Simulation summary

Experimentally, Fe0.5Ni0.5 (alloy, Fm-3m) has a saturation moment per atom of 1.56 μB (single crystal, 300 K, disordered, volume magnetization). According to DFT (LDA), FeNi [#227] has a net moment of 1.43 μB per atom.

According to DFT-r2SCAN, Cr₃Sr₂BaO₉ [#1] has a net moment of 0.40 μB per atom.

According to DFT-PBEsol, Co₈MoNbTa₂ [#156] (uniaxially strained by -0.8% along [0001]) has a net moment of 0.43 μB per atom.

As measured, unstrained Fe2P (P-62m) has a saturation moment per atom of 0.98 μB (single crystal, 4.2 K, magnetization along the principal axes). At the DFT-PBE level, Fe2P [Fm-3m] (on the lattice of Ir2P) shows a net moment of 0.96 μB per atom.

At the PBE+U level, RbKFe2F8 [Pmmn] shows a net moment of 0.00 μB per atom.

According to DFT-r2SCAN, BiFeCl [#31] has a net moment of 0.93 μB per atom.

According to DFT-r2SCAN, FeMgO₂ [#166] (ε_biax = +1.6% in the (0001) plane) has a net moment of 1.00 μB per atom.

At the DFT-r2SCAN level, Ba2FeNbO6 [P4/mmm] (spins alternating (100) planes) shows a net moment of 0.00 μB per atom.

At the DFT (LDA) level, MnS₂ [#166] shows a net moment of 0.90 μB per atom.

At the DFT-PBE level, wurtzstannite MnCu₂GeS₄ ([001]–[100] shear strain: +3%) shows a net moment of 0.62 μB per atom.

According to DFT (LDA), an atomically thin sheet of VSeTe (uniaxial strain of +1.5% in the sheet plane, transverse to the shortest primitive vector) has a net moment of 0.18 μB per atom.

According to DFT-PBE, BiMn₃Cu₃Sb₂ [#156] has a net moment of 1.44 μB per atom.

At the RPBE level, Cs2AgMnF6 [Fm-3m] shows a net moment of 0.40 μB per atom.

According to DFT (LDA), VTi₃O₈ [#8] (under biaxial strain of -3% in the (001) plane, other dimensions fixed) has a net moment of 0.08 μB per atom.

According to DFT-r2SCAN, Ni₂AgNa₁₃O₉ [#143] has a net moment of 0.16 μB per atom.

According to PW91, ReMgSrBaO₆ [#216] (uniaxial ε_[001] = +1.5%, ε_⊥ = 0) has a net moment of 0.10 μB per atom.

At the WC level, VC [P-6m2] shows a net moment of 0.27 μB per atom.

At the DFT-r2SCAN level, an atomically thin sheet of FeI₂ (+2.4% equibiaxial in-plane strain) shows a net moment of 1.33 μB per atom.

According to DFT-PBEsol, Sn₄AgAu₂Co [#10] has a net moment of 0.05 μB per atom.

According to revPBE, FeMg₃Si₂O₈ [#26] (uniaxially strained by +2.25% along [010]) has a net moment of 0.29 μB per atom.

At the DFT-PBE level, Mn3FePd3Ni [Imm2] (+3% uniaxial strain along [100], other dimensions held) (remark: not the ground state) shows a net moment of 2.06 μB per atom.

According to DFT-PBE, MnFe2Pd3 [P2/m] has a net moment of 1.79 μB per atom.

At the DFT-PBE level, Co2Br3I [P-6m2] shows a net moment of 0.47 μB per atom.

According to DFT-r2SCAN, NaMnGe3O8 [P-1] has a net moment of 0.31 μB per atom.

At the DFT-PBEsol level, AlGaNi₆ [#123] (under biaxial strain of +2% in the (001) plane, other dimensions fixed) shows a net moment of 0.18 μB per atom.

According to DFT-PBEsol, CuMgGe₂O₆ [#146] (at 6 GPa) has a net moment of 0.10 μB per atom.

At the DFT-PBE level, In₉Fe₂Rb [#65] shows a net moment of 0.00 μB per atom.

According to DFT-PBE, Zr6Fe8Cu15 [Fm-3m] has a net moment of 0.61 μB per atom.

According to r2SCAN+rVV10, Fe₂BiScO₆ [#146] has a net moment of 0.70 μB per atom.

According to DFT-PBEsol, Pd₃Co₃Fe₂ [#166] has a net moment of 1.49 μB per atom.

At the PBE+D3 level, MgCdCu2O4 [Pm] (Pm order with 46% unlike pairs) shows a net moment of 0.17 μB per atom.

According to DFT-r2SCAN, Al₂Cr₂Rb₂O₇ [#164] has a net moment of 0.00 μB per atom.